Computed values

Task: estimate the GGA-PBEsol result for rhombohedral TaBiBa2O6.
Answer: cell volume per atom 15.5 Å^3/atom

Measurements on LiF (Fm-3m) find a volume of 8.17 Å³/atom (diffraction).
Q: What does GGA-PBE give for B1 lithium fluoride?
A: The cell volume per atom is 8.4 Å^3/atom.